Zr2CSe MAX phase: theory against experiment

Thermal expansion at 300 K. Calculations give 6.8 10⁻⁶/K with PBEsol, quasi-harmonic to first order and 7 10⁻⁶/K with PBEsol, fully quasi-harmonic. Experiment gives 9.36 10⁻⁶/K (polycrystal, in the basal plane, 295 to 873 K, high-temperature X-ray diffraction) and 8.94 10⁻⁶/K (polycrystal, along c, 295 to 873 K, high-temperature X-ray diffraction).

Resistivity at 300 K. Calculations give 18.2 μΩ cm with DFT-r2SCAN and 13.96 μΩ cm with DFT-PBEsol. Measurements give 157 μΩ cm (211 MAX phase, hexagonal, ceramic, 98.3% dense, 293.15 K, four-probe).